Calculations on LaBiFe2O6 (R32) with SCAN yield a theoretical energy gap of 0.0 eV. Measurements on LaBiFe2O6 (orthorhombic perovskite, Pnma) find a band gap of 2.17 eV (ceramic, UV-Vis-NIR diffuse reflectance).
With LDA, we obtain for RbCo2Se2 (#139) a theoretical energy gap of 0.0 eV.
With HSE, we obtain for a (10-10)-oriented surface of CsInBr3 (#148) (film 9.4 angstroms in thickness) a theoretical energy gap of 2.0 eV.
Calculations on Ga5AlP4Sb2 (#8) with HSE yield a theoretical energy gap of 0.6 eV.
With GGA-PBEsol, we obtain for ZnTe (P63mc) a theoretical energy gap of 1.3 eV. Measurements on ZnTe (sphalerite, F-43m) find a band gap of 2.25 eV (at Γ).
With HSE, we obtain for a (311)-oriented surface of W (#223) (film 5.1 angstroms in thickness) a theoretical energy gap of 0.0 eV. When bulk W (β, Pm-3n) is measured, the band gap is 0 eV (a metal, no gap).
Calculations on Ta2CrFe3 (R-3m) with r²SCAN yield a theoretical energy gap of 0.0 eV.
With LDA, we obtain for Sc5Sb4Se (#87) a theoretical energy gap of 0.0 eV.